We ran MACE-MPA-0 (machine-learned potential) on Co1 Si1 V1 [Pnma] (+3% biaxial strain parallel to (010)) and found that its average volume per atom is 12.2 A^3/atom. Experiment gives unstrained Co1 Si1 V1 (Pnma) a volume of 12.23 Å³/atom (293 K, diffraction).
We ran HSE06 on Ge2 Ni1 Ru1 Sm1 [I4̄m2] (under an applied pressure of 4.5 GPa) and found that its net magnetization is 1.19 μB/atom.
We ran HSE06 on Co1 Ir4 Zn1 [P4/mmm] and found that its calculated energy gap is 0.00 eV.
We ran PET-OMat-S (machine-learned potential) on Co1 Ti4 Zn3 [P4/mmm] and found that its average volume per atom is 15.0 A^3/atom.